Computed values

According to r²SCAN, HeCa16 in Im-3m (no spin) has a calculated density of 1.52 g/cm3, a cohesive energy of 1.89 eV atom⁻¹ and a DOS at EF of 1.039 per eV per atom. At the r²SCAN level, a dilute Se impurity in TiNbN₂ in P4/mmm, tetragonal shows a heat of solution of selenium on the nitrogen sublattice of 1.92 eV, a solution energy of Se on the N site at saturation of 3.35 eV and a volume change per Se atom substituting for N of 14.5 Å³. At the r²SCAN level, the (104) facet of Ru₄AlGe₃ in P4/mmm, tetragonal shows an E_vac − EF of 4.78 eV. According to HSE06, rhombohedral perovskite LaAlO₃ has a theoretical minimum direct energy gap of 5.52 eV, a calculated density of 6.55 g/cm3 and an energy above the lowest-energy combination of other phases of -44 meV/atom. As measured, it has a band gap of 5.6 eV (single crystal, optical measurement) and a density of 6.51 g/cm³ (rhombohedral perovskite). According to r2SCAN+rVV10, Ti₂ZnN in Cmcm, orthorhombic has an atomic volume of 12.5 Å3/atom. At the r²SCAN level, RbFe₂Se₃ in Cmcm, orthorhombic shows a shear modulus μ of 10 GPa and an elastic modulus of 26 GPa. According to a hydrogen-like model (on r2SCAN+rVV10's band mass), interstitial F in AgIn2AsS2 in I-4m2 (remark: a hydrogen-like estimate) has an acceptor charge transition level referenced to the VBM of 0.06 eV and an energy separation between the deepest defect level and the nearest band edge of 0.06 eV. At the r²SCAN level, the (001) surface of Pt5InSi in P4/mmm shows an E_surf of 1.69 J m-2. According to r²SCAN, the (103) surface of Y2Ir2Ga in Immm has an E_surf of 1.47 J m-2. According to r²SCAN, ThMg₁₅ in P6̄m2, hexagonal has a net magnetization of 0.00 μ_B/atom. According to r²SCAN, monoclinic K₂SnBr₆ has a bulk modulus K of 11 GPa. Measurements on K2SnBr6 (phase not stated) find a bulk modulus of 12.5 GPa. At the r²SCAN level, Ru₂VGe in Fm3̄m, cubic (remark: the magnetic order is undecided) shows a net magnetization of 0.25 μ_B/atom. According to band alignment (HSE06, as a correction to r2SCAN+rVV10), the (11-20) surface of HgCd4Te5 in R3m has a height of the HSE06 conduction band edge above the water reduction level at pH 7 of -0.36 eV, an E(O₂/H₂O) − EV (HSE06, pH 7) of 0.26 eV and a HSE06 limiting driving force for water splitting at pH 7 on the most stable surface of -0.36 eV. According to revTPSS, Hf₂AlN MAX phase in P6₃/mmc, hexagonal has a formation energy of -1.14 eV atom⁻¹. At the r2SCANh level, MoCd₇Sn₈Sb₈As₈ in P1, triclinic shows a calculated density of 5.72 g/cm3 and an energy above the lowest-energy combination of other phases of 91 meV/atom. According to HSE06, B₂S₂O₉ in C2, monoclinic has a theoretical bandgap energy of 9.14 eV. According to r²SCAN, the (20-21) surface of Zr3SiN2 in P63/mmc has an E_surf of 1.73 J m-2. According to r²SCAN, the (131) facet of Ba₅SrO₆ in C2/m, monoclinic has an E_surf of 0.41 J m-2. At the r²SCAN level, an interstitial S atom in SrNb₄O₆ in P4/mmm, tetragonal (remark: with one O atom pushed out of its site, with the framework broken) shows a binding energy of a single interstitial S atom of 0.49 eV. At the HSE06+D3 level, Zn₃Se₂S in Cmc2₁, orthorhombic shows a formation energy of -0.87 eV atom⁻¹. According to r2SCAN+D4, AgP3Se6 in C2 has a shear modulus μ of 11 GPa and an elastic modulus of 28 GPa. According to r2SCAN+rVV10, the (112̄3) facet of ordered Mg₀.₈Hg₀.₂S in R3m, rhombohedral has an E_surf of 0.77 J m-2. According to r²SCAN, KSrFe₄As₄ in P4/mmm, tetragonal has a formation energy of -0.50 eV atom⁻¹. At the r²SCAN level, G-phase Ta₆Ni₁₆Ge₇ shows a calculated density of 11.58 g/cm3, an energy above the lowest-energy combination of other phases of -12 meV/atom, a cohesive energy of 5.52 eV atom⁻¹ and a DOS at EF of 0.62 per eV per atom. At the RPA, on RPBE's structures level, the (0001) facet of Sr₂Rh₃Ge in R3̄m, rhombohedral shows a CO adsorption energy (RPA) of -2.70 eV. According to evGW0 from r2SCAN, Rb₂TeCl₄ in I4/mmm, tetragonal has a minimum direct band gap (evGW0) of 5.01 eV. According to HSE06, ZrTi₂O₆ in C2/m, monoclinic has a theoretical minimum direct energy gap of 4.88 eV, a theoretical band gap with SOC of 4.67 eV, a calculated density of 4.56 g/cm3 and an energy above the lowest-energy combination of other phases of 53 meV/atom. When ZrTi2O6 (srilankite, Pbcn) is measured, the density is 4.77 g/cm³. At the r²SCAN level, KAlTe₂ in I4/mcm, tetragonal shows a net magnetization of 0.00 μ_B/atom. According to r²SCAN, BaSO₃ in P2₁/m, monoclinic has a formation energy of -2.36 eV atom⁻¹. Experiment gives BaSO3 (P21/m) a formation enthalpy of -282.6 kcal/mol (298 K). At the r²SCAN level, MoAg₈Ge₇Si₈P₂₄ in Cm, monoclinic shows a calculated density of 4.19 g/cm3, an energy above the lowest-energy combination of other phases of 65 meV/atom, a cohesive energy of 3.71 eV atom⁻¹ and a DOS at EF of 0.10 per eV per atom. At the r2SCANh level, Y₂TiSnO₇ in Imma, orthorhombic shows a net magnetization of 0.00 μ_B/atom. According to r²SCAN, the (20-21) surface of Ta2GaC MAX phase in P63/mmc has an E_surf of 2.23 J m-2.